With MS2, we obtain for VCo3 (space group Pm-3m) (+1.6% biaxial strain in the (001) plane) a density of states within about 0.2 eV of the Fermi level of 0.538 states/eV per atom and a mean Fermi velocity of 3.144 10⁵ m/s.

With MACE-MPA-0+D3(BJ) (machine-learned potential), we obtain for C12H16CdN2O8 (space group C2/m) (at 6 GPa) (remark: doubtful: it relaxed to a cell whose proportions differ from the given one's by over 8%) a volume of 8.2 Å³ per atom. When C12H16CdN2O8 (C2/m) at ambient pressure is measured, the volume is 9.86 Å³/atom (293 K, diffraction).

Calculations on LiC2S2 (space group C2/m) with HSE06 yield a calculated band gap of 1.85 eV.

With rVV10, we obtain for Co2Ga2Se5 (space group P-3m1) (under 4.5 GPa) a lattice constant a of 3.694 Å, a lattice constant c of 15.15 Å, a density of 6.047 g/cm³, a mean distance to the nearest neighbour of 2.423 Å, a shortest distance from Co to its first shell of neighbours of 2.372 Å and a longest distance from Co to its first shell of neighbours of 2.613 Å.

With WC, we obtain for Zr4N3 (space group R3m) (remark: doubtful: the average over energy may be far from the value at the Fermi level itself, and can even change the other way) a density of states within about 0.2 eV of the Fermi level of 0.642 states/eV per atom.

With LDA, we obtain for InTlCl6 (space group R-3) a volume of 23.2 Å³ per atom.

With HSE06, we obtain for CsAu2P (space group I4_1/amd) (remark: doubtful: it includes the strain energy of another functional's geometry) an energy of formation of -0.48 eV per atom.

With MACE-MPA-0 (machine-learned potential), we obtain for KRuO3 (space group R-3) (+3% isotropic strain within the (0001) plane) a volume of 15.8 Å³ per atom.